DFT results

* rhombohedral ordered Cd0.4Zn0.6S0.8Se0.2 (R3m), biaxially strained by -3.6% in the (0001) plane: PBEsol reciprocal of the direction-averaged inverse hole effective mass 0.294 m0, ΔE vs. the undeformed cell 22.54 meV/atom, average in-plane stress (tensile positive) -4.549 GPa
* tetragonal TlGaAs2 (P4/mmm): PET-MAD-S 1.6 (machine-learned potential) heat of formation 0.11 eV/atom
* rock-salt PbTe (Fm-3m), biaxially strained by +0.5% in the (001) plane: PET-OMat-S (machine-learned potential) ΔE vs. the undeformed cell 0.546 meV/atom, average in-plane stress (tensile positive) 0.485 GPa
* monoclinic AgCu2FeF7 (C2/c): PBE+U cell parameter a 12.72 Å, cell parameter along the b axis 7.790 Å, unit cell dimension c 6.949 Å, angle β between the conventional lattice vectors a and c 121.3 degrees
* monoclinic Ga5AlAs6 (Cm), biaxially strained by +0.5% in the (001) plane: mBJ calculated band gap 1.50 eV
* orthorhombic IrNiSi2 (Pmn21), biaxially strained by +3% in the (001) plane: PBEsol cell volume per atom 13.6 Å³/atom
* TiSn2S6, sheet: WC electron affinity (EA) 5.91 eV
* orthorhombic ordered Ge0.5Si0.5ZrO4 (Imm2): MACE-MPA-0 (machine-learned potential) heat of formation -2.77 eV/atom
* hexagonal WSi2: PET-MAD-S 1.6 (machine-learned potential) lowest ω_opt(Γ) (< 0 if imaginary) 152.6 cm^-1
* In2AlN3 (Cmc21), +1.5% biaxial strain in the (100) plane: PBEsol+D3 cell volume per atom 13.9 Å³/atom
* A15 Mo3Os, biaxially strained by -2.4% in the (001) plane: PBEsol calculated band gap 0.00 eV; vs measured: unstrained Mo3Os (A15, Pm-3n): band gap 0 eV (a metal, no gap)
* LaYAl2O6 (I-42m): HSE06@PBE calculated band gap 5.44 eV
* hexagonal MoRu3 (P63/mmc): PBEsol cell volume per atom 13.7 Å³/atom
* monoclinic Ti4CN3 (C2/m), biaxially strained by +0.75% in the (001) plane: PBEsol D(E) averaged from about 0.2 eV below to about 0.2 eV above E_F 0.363 states/eV per atom, ΔE vs. the undeformed cell 1.990 meV/atom, average in-plane stress (tensile positive) 4.677 GPa
* rhombohedral Pd5InSn (R3m): PET-MAD-S 1.6 (machine-learned potential) elastic modulus C11 137.1 GPa, elastic modulus C12 164.8 GPa, elastic modulus C13 89.91 GPa, elastic modulus C33 154.1 GPa, elastic modulus C44 -11.09 GPa
* rhombohedral Ti2O3 (R-3c): LDA cell volume per atom 9.9 Å³/atom; vs measured: volume 10.44 Å³/atom (diffraction)